Computed values

With r²SCAN+SOC, we obtain for TiAlSi (space group Cmcm) (on the lattice of TiGaSi) a calculated band gap E_g of 0.00 eV. Calculations on Sn2Si3C4Ge (space group P3m1) (+1% uniaxial strain along [11-20]) with PET-MAD-S 1.6 (machine-learned potential) yield a ΔE vs. the undeformed cell of 0.967 meV atom⁻¹ and a uniaxial stress σ (positive in tension) of 2.150 GPa. Calculations on fcc Ir with r²SCAN yield a D(E) averaged from about 0.2 eV below to about 0.2 eV above E_F of 0.884 states/eV per atom, a mean Fermi velocity ⟨v_F⟩ of 8.154 10⁵ m/s, an arithmetic mean of the Voigt and Reuss shear moduli of 237.2 GPa, a Hill-averaged Young's modulus of 589.0 GPa, a C11 of 631.9 GPa and a C12 of 253.2 GPa. As measured, Ir (Fm-3m) has a shear modulus of 214 GPa, a Young's modulus of 517 GPa (fcc, 293 K, static), a C11 of 580 GPa (single crystal, 300 K) and a C12 of 242 GPa (single crystal, 300 K). With HSE, we obtain for HgZn2CdTe4 (space group Pm) a cell volume per atom of 32.0 Å³/atom.